orthorhombic VTiSi2 (Pmmm) / DFT-LDA / volume 13.1 Å³ per atom
trigonal LaBiSc2O6 (P-3m1) / DFT-LDA / volume 14.2 Å³ per atom
hexagonal AlB2Sb3 (P-6m2) / PBE+D3(BJ) / calculated band gap 0.00 eV
trigonal CoTe2 (P-3m1) / rev-vdW-DF2 / density of states within about 0.2 eV of the Fermi level 0.500 states/eV per atom / mean Fermi velocity 5.727 10⁵ m/s / Drude plasma energy (mean over directions) 4.570 eV / Drude plasma energy (in the basal plane) 5.055 eV / Drude plasma energy (along c) 3.398 eV / resistivity times mean free path, ρλ (mean over directions) 14.65 10⁻¹⁶ Ω m²
monoclinic PtAl3 (C2/m) / DFT (PBE) / density 7.347 g/cm³ / mean distance to the nearest neighbour 2.591 Å / lattice constant a 8.703 Å / lattice constant b 3.123 Å / lattice constant c 4.638 Å / β of the conventional cell 98.21 °
clinocervantite (SbO2), +0.8% uniaxial strain along [001] / HSE06@PBE / calculated band gap 3.29 eV [measured: unstrained SbO2 (phase not stated): optical gap = 2.95 eV (UV spectroscopy)]
orthorhombic AlGa2PAs2 (Imm2) / HSE06@PBE / calculated smallest direct gap 1.838 eV
trigonal MgGe2ZrO5 (P3m1), -0.75% biaxial strain in the (0001) plane / r2SCAN+rVV10 / mean electron mass 0.67 electron masses
orthorhombic Ti2VC3 (Immm), +0.5% biaxial strain in the (100) plane / DFT (PBEsol) / volume 9.5 Å³ per atom
Pb2Sn4S3Se3 (P2/m), +0.8% biaxial strain in the (001) plane / DFT (PBEsol) / calculated band gap 0.00 eV
hexagonal TaMoPt2Se8 (P-6m2) / GFN1-xTB (tight binding) (remark: doubtful: it relaxed to a cell whose proportions differ from the given one's by over 8%) / volume 17.3 Å³ per atom
HfZr3WC5 (R3m), +3% uniaxial strain along [11-20] / PET-OMAD-S (machine-learned potential) / energy relative to the unstrained cell 11.80 meV/atom / uniaxial stress, positive in tension 10.44 GPa
hexagonal Be2TaVGa2 (P-6m2) / MACE-MPA-0 (machine-learned potential) (remark: without LO-TO splitting) / top optical phonon 558 cm⁻¹
W3Mo5N8 (P-6m2), at 5 GPa / DFT (PBEsol) / volume 9.8 Å³ per atom
tetragonal Mg2PdZn (P4/mmm), -2% uniaxial strain along [110] / DFT (PBE) / density of states within about 0.2 eV of the Fermi level 0.307 states/eV per atom / uniaxial stress, positive in tension -2.435 GPa
trigonal Y2O2S / B3LYP / calculated band gap 4.60 eV [measured: band gap = 4.6 eV]
cubic PtZnAl (F-43m) / MACE-MPA-0 (machine-learned potential) (remark: without LO-TO splitting) / top optical phonon 234 cm⁻¹
ScAgBr4 (P2/m), -2.4% uniaxial strain along [001], other dimensions held / PBE+D3(BJ) (remark: doubtful) / mean electron mass 1.51 electron masses
tetragonal SiC (I-4m2), +2% biaxial strain in the (001) plane / DFT (PBEsol) / strain normal to the (001) plane -1.891 %
orthorhombic WO2Br2 (Pmma), +1% uniaxial strain along [100], other dimensions held / rev-vdW-DF2 / hole mass (harmonic mean over directions) 1.173 m_e / energy relative to the unstrained cell 1.663 meV/atom / uniaxial stress, positive in tension 2.293 GPa
monoclinic In2Ga3AlP6 (Cm), +3% uniaxial strain along [010] / DFT (PBEsol) / longest distance from In to its first shell of neighbours 2.546 Å / mean transverse strain -0.740 %
MoReS2Se2 (P-6m2), -0.5% uniaxial strain along [1-100] / PBE+D3(BJ) / density of states within about 0.2 eV of the Fermi level 0.377 states/eV per atom / energy relative to the unstrained cell 0.249 meV/atom / uniaxial stress, positive in tension -0.855 GPa
ε-FeSi, +2.4% uniaxial strain along [001] / DFT (PBE) / volume 11.1 Å³ per atom
orthorhombic WMo2N3 (Cmc21), at 2.5 GPa / DFT (PBEsol) / density of states within about 0.4 eV of the Fermi level 0.449 states/eV per atom
CdZnSSe (Cm) / SCAN / mean electron mass 0.13 electron masses
orthorhombic Ti3VO8 (C222), -3% uniaxial strain along [100] / r2SCAN meta-GGA / net moment 0.08 μB per atom
tetragonal Ba2HfPbO6 (P4/mmm), +1.5% biaxial strain in the (001) plane, other dimensions held / DFT (PBEsol) (remark: doubtful) / hole mass (harmonic mean over directions) 1.481 m_e
RbKNiO2 (C2/c) / PBE+U / largest spin moment on one atom 1.750 μB
orthorhombic Mo2PtNi (Pmmm) / LDA (VWN) / calculated band gap 0.00 eV
trigonal Ga2AlP2N (P3m1), -1% biaxial strain in the (11-20) plane / PBE+D3(BJ) / volume 17.2 Å³ per atom
rock-salt ZnTe / r2SCAN meta-GGA / volume 23.4 Å³ per atom [measured: ZnTe (F-43m): volume = 28.22 Å³/atom (diffraction)]
monoclinic Hf2CrN3 (C2/m), Immm order / r2SCAN meta-GGA / net moment 0.42 μB per atom